Simulation summary

[r²SCAN] magnesium metagermanate (MgGeO3) in C2/m: cell volume per atom = 10 Å³/atom; vs experimental value: MgGeO3 (C2/c): volume 10.88 Å³/atom (293 K, diffraction)
[r²SCAN+rVV10] Cr2Mn in P-3m1, (01-11) surface: work function φ = 4.8 eV
[r²SCAN+U] VAlO3 in C2/c: modulus of elasticity in shear = 83 GPa, Young's modulus of elasticity = 218 GPa
[r²SCAN] GaAl2V3O12 in C2, (201) surface: γ_surf = 0.9 J m-2